crystal & space group & method & bulk modulus [GPa] & experiment \\
\hline
BaAuC8 & No. 12 & r2SCAN+rVV10 & 117 & - \\
Y2AlC & No. 194 & r²SCAN & 71 & - \\
CaLu3CuAu3Si4 & No. 194 & r²SCAN & 99 & - \\
Na2Mo3Te4 & No. 2 & r²SCAN & 26 & - \\
IrO2 (iridium dioxide) & No. 164 & r²SCAN & 73 & - \\
Ba9W7O27 & No. 166 & r²SCAN & 131 & - \\
Na4Li3Ag2Mg3Te8 & No. 1 & r²SCAN & 23 & - \\
příbramite (copper antimony diselenide) & No. 62 & r²SCAN & 43 & - \\
(H3O)4(N2O5)(NO3)4 & No. 5 & r2SCAN+rVV10 & 14 & - \\
Na3Sr2TaO6 & No. 12 & r²SCAN & 71 & - \\
Zr3Mn2Ge3 & Cmcm & r²SCAN & 122 & - \\
LuZrN2 & No. 129 & r²SCAN & 222 & - \\
Cs2CuP & No. 63 & r2SCAN+rVV10 & 23 & - \\
FeGaO3 (gallium ferrite) & No. 12 & r2SCAN+U & 172 & FeGaO3 (R3c): bulk modulus 223 GPa (powder, synchrotron X-ray diffraction in a diamond anvil cell) \\
RbAgZrSeS2 & No. 62 & r²SCAN & 35 & - \\
BaSmPt4 & No. 216 & r²SCAN & 141 & - \\
Ag3ScSb2S6 & No. 146 & r2SCAN+rVV10 & 31 & - \\
Ti2VSi2 & No. 127 & GGA-PBEsol & 168 & - \\
MoOsB2 & No. 26 & r²SCAN & 339 & - \\
TcGe & No. 198 & r²SCAN & 209 & - \\
Li2NbO3 & No. 71 & r2SCAN+rVV10 & 153 & - \\
CaBiZnVO6 & No. 62 & r²SCAN & 78 & - \\
Rh2ZnAl & No. 225 & r²SCAN & 208 & - \\
Co2MoAl & No. 225 & r²SCAN & 218 & - \\
GeSb3Te6 & No. 166 & r2SCAN+rVV10 & 34 & - \\
BaCu2GeSe2S2 & No. 152 & r²SCAN & 55 & - \\
Mg3FePt12 & No. 123 & r²SCAN & 215 & - \\
V3Pt4 & No. 139 & r²SCAN & 221 & - \\
TlPrS2 & No. 166 & r2SCAN+rVV10 & 48 & - \\
KCu3Ni3In(P2O7)4 & No. 3 & r2SCAN+U & 121 & - \\
SrGeTe2 & No. 166 & r²SCAN & 42 & - \\
TaBO4 (tantalum borate) & No. 88 & r²SCAN & 321 & - \\